DFT results

According to PBE, SnF2 [P42/mnm] has a volume of 19.8 Å³ per atom. In the lab, SnF2 (P212121) shows a volume of 18.11 Å³/atom (diffraction).
At the PBEsol level, CrAgSSe [R3m] (uniaxial [0001] strain of +1%) shows a volume of 18.9 Å³ per atom.
At the PBEsol level, NbTa2Ge6 [C222] (+2% equibiaxial strain in (010)) shows a volume of 16.3 Å³ per atom.
At the r2SCAN level, delafossite AlCuO2 [R-3m] shows a volume of 9.9 Å³ per atom. Experiment gives AlCuO2 (R-3m) a volume of 10.04 Å³/atom (diffraction).